crystal	symmetry	system	observed	method	remark	result
c-BN	-	under 1.5 GPa	BN (F-43m) at ambient pressure: electronic permittivity = 4.46; BN (hexagonal layered (hBN), P63/mmc) at ambient pressure: size of the birefringence = 0.9 (single crystal, at 250 nm, optically negative, imaging spectroscopic ellipsometry); BN (zincblende, F-43m) at ambient pressure: refractive index = 2.117 (nominally at 540-590 nm)	r2SCAN	-	average high-frequency dielectric constant 4.450; direction-averaged n(0) 2.110; refractive index difference ne − no 0.000
PbSiC2	P-4m2	-	-	PBE	doubtful	average high-frequency dielectric constant 11.62; direction-averaged n(0) 3.409
rock-salt AlN	-	-	AlN (P63mc): electronic permittivity = 4.6, refractive index = 2.15 (at 413.3 nm)	PBE	-	average high-frequency dielectric constant 5.114; direction-averaged n(0) 2.261; refractive index difference ne − no 0.000
Sn3S2Se4	R3	at 0.5 GPa	-	PBE+D3(BJ)	doubtful	average high-frequency dielectric constant 11.75; direction-averaged n(0) 3.428
KAlF4	I-4m2	-	-	r2SCAN	-	average high-frequency dielectric constant 1.770
Sc4InGaN6	Pm	-	-	PBEsol	doubtful	average high-frequency dielectric constant 9.506
ordered Mg0.25Zn0.75O	P3m1	ε_biax = +1.2% in the (0001) plane	-	PBEsol	doubtful	average high-frequency dielectric constant 4.561; direction-averaged n(0) 2.136
ZnO	F-43m	-	ZnO (hexagonal, P63mc): refractive index = 2.02 (anisotropic); ZnO (wurtzite, P63mc): electronic permittivity = 3.7 (298 K)	PBE	doubtful	average high-frequency dielectric constant 6.100; direction-averaged n(0) 2.470
BaSrTi2O6	Amm2	-	Ba0.5Sr0.5TiO3 (alloy, Pm-3m): electronic permittivity = 5.43 (298 K, square of refractive index, film deposited at 25% OMR, refractive index squared), refractive index = 1.97 (film, at 800 nm)	PBE	-	average high-frequency dielectric constant 6.058; direction-averaged n(0) 2.461
AlSb	-	-	electronic permittivity = 10.24, refractive index = 3.3 (at 2000 nm, 300 K, transmission and reflectance)	LDA	-	average high-frequency dielectric constant 11.81; direction-averaged n(0) 3.436; refractive index difference ne − no 0.000
InGa2P3	Imm2	-	-	PBEsol	doubtful	average high-frequency dielectric constant 10.95; direction-averaged n(0) 3.309
CdZn2S2Se	I-4m2	-	-	PBEsol	doubtful	average high-frequency dielectric constant 6.698; direction-averaged n(0) 2.588
ordered Ga0.4Al0.6As	I-4m2	ε_biax = -0.8% in the (001) plane	-	PBE	doubtful	average high-frequency dielectric constant 11.35; direction-averaged n(0) 3.369
zinc-blende CdS	-	-	electronic permittivity = 5.27 (zincblende), refractive index = 2.5 (hawleyite, at 589 nm)	PBEsol+D3(BJ)	doubtful	average high-frequency dielectric constant 6.579; direction-averaged n(0) 2.565
trigonal Se	P3221	-3.6% biaxial strain in the (10-10) plane, other dimensions held	unstrained Se (P3121): electronic permittivity = 10.6 (along c, crystalline, infrared)	PBE+D3(BJ)	doubtful	average high-frequency dielectric constant 27.05
ordered Ga0.5Al0.5As	R3m	ε_biax = -0.8% in the (0001) plane	-	PBEsol	doubtful	average high-frequency dielectric constant 11.59; direction-averaged n(0) 3.404
YGa2N3	P-3m1	-	-	LDA	doubtful	average high-frequency dielectric constant 9.523; direction-averaged n(0) 3.086
ZnSiN2	R3m	-	ZnSiN2 (Pna21): refractive index = 2.18 (film, at 676.4 nm, in the basal plane, TM guided mode, assumed to be n_y)	PBEsol	doubtful	average high-frequency dielectric constant 6.101; direction-averaged n(0) 2.470
ZnGeN2	R-3m	-	ZnGeN2 (alloy, P63mc): refractive index = 2.35 (film, at 632.8 nm, rutile prism coupling)	PBEsol	doubtful	average high-frequency dielectric constant 8.639; direction-averaged n(0) 2.939
Sr3CdF8	Pm-3m	-	-	PBEsol	-	average high-frequency dielectric constant 2.388; direction-averaged n(0) 1.545; refractive index difference ne − no 0.000
ordered In0.5Al0.5N	P3m1	under uniaxial strain of -0.75% in the [0001] direction	-	LDA	doubtful	average high-frequency dielectric constant 6.178
CaI2	Pnnm	-	CaI2 (P-3m1): refractive index = 1.8 (at 410 nm)	PBEsol	-	average high-frequency dielectric constant 3.988; direction-averaged n(0) 1.997
InAl2Sb3	Imm2	-	-	PBEsol	doubtful	average high-frequency dielectric constant 13.84; direction-averaged n(0) 3.720
rhombohedral KNbO3	-	-	KNbO3 (Amm2): electronic permittivity = 4.69	PBE	-	average high-frequency dielectric constant 5.457